Computed values

Within DFT-PBEsol, GeSn₅N₈ in #166 is found to have a CBM effective mass of 0.10 m_0.
Within DFT (LDA), GeSb₂S₄ in #160 (uniaxial strain ε = +0.5% along [0001]) (remark: doubtful: the gap is so narrow that the bands may be inverted) is found to have a CBM effective mass of 0.16 m_0.
Within DFT (r2SCAN), Ga5P3As2 in R3m is found to have a CBM effective mass of 0.09 m_0.
YScB₂O₆ in #148 (+3% biaxial (0001) strain at constant perpendicular cell length) was studied in DFT (LDA), where its CBM effective mass equals 1.50 m_0.
KCuTiN2 in P-4m2 (+1% biaxial strain in the (001) plane, other dimensions held) was studied in DFT-PBEsol, where its CBM effective mass equals 0.45 m_0.
Ga₄PAs₃ in #8 was studied in AM05, where its CBM effective mass equals 0.03 m_0. Experiment gives GaP0.25As0.75 (alloy, F-43m) an electron mass of 0.15 m_e (5.7e+18 carriers per cm³, 300 K, n-type, reflectivity and Faraday rotation).
PbGeO₂ in #8 was studied in DFT (LDA), where its CBM effective mass equals 0.37 m_0.
Within DFT-PBEsol, Ge₂N₂O in #36 is found to have a CBM effective mass of 0.32 m_0.
HgCd3S2Se2 in Pmm2 was studied in DFT (r2SCAN), where its CBM effective mass equals 0.08 m_0.
AlGaO₃ in #148 ((0001) in-plane biaxial strain of -3%) was studied in DFT-PBEsol, where its CBM effective mass equals 0.34 m_0.
Within PBE+D3, Ca₃Ga₂O₅Cl₂ in #139 is found to have a CBM effective mass of 0.39 m_0.
Within DFT (LDA), hexagonal boron nitride is found to have a CBM effective mass of 0.50 m_0.
Within revPBE+D3, β-bismuth(I) iodide ((001) in-plane biaxial strain of +4.5%) is found to have a CBM effective mass of 0.21 m_0. In the lab, BiI (C2/m) shows an electron mass of 0.15 m_e (2.6e+18 carriers per cm³, in the basal plane, Shubnikov-de Haas cyclotron mass).
Mo₂S₃Se in #164 ((0001) in-plane biaxial strain of +3%) was studied in GFN1-xTB (tight binding) (remark: doubtful: it relaxed to a cell whose proportions differ from the given one's by over 8%), where its CBM effective mass equals 0.84 m_0.
Within DFT (LDA), Mo4SeTe7 in P3m1 (-0.5% uniaxial strain along [1-100]) (remark: doubtful: the k-points may have missed a band edge, or a crossing of bands) is found to have a CBM effective mass of 0.55 m_0.
ZrSi3O8 in Fmm2 was studied in DFT-PBE, where its CBM effective mass equals 0.73 m_0.
Within DFT-PBEsol, Pb₂TiSnO₆ in #87 is found to have a CBM effective mass of 0.33 m_0.
Within DFT (LDA), WMoS₃Se in #156 is found to have a CBM effective mass of 0.51 m_0.
YAlN₂ in #166 (lattice fixed to that of YScN₂) was studied in DFT-PBE, where its CBM effective mass equals 0.37 m_0.
tetragonal perovskite barium metatitanate ((100) in-plane biaxial strain of -1.5%) was studied in LAK, where its CBM effective mass equals 0.71 m_0. Experiment gives unstrained BaTiO3 (P4mm) an electron mass of 6.5 m_e.
Within AM05, Rb₂HgF₄ in #139 (under 0.5 GPa) is found to have a CBM effective mass of 0.61 m_0.
BaCaTi2O6 in P4mm (on the lattice of BaSrTi2O6) was studied in DFT-PBE (remark: doubtful), where its CBM effective mass equals 0.70 m_0.
Mg₃CdZn₂S₆ in #156 was studied in DFT (r2SCAN), where its CBM effective mass equals 0.23 m_0.
ScInGa₂O₆ in #146 ((0001) in-plane biaxial strain of +1.6%) was studied in DFT-PBEsol, where its CBM effective mass equals 0.28 m_0.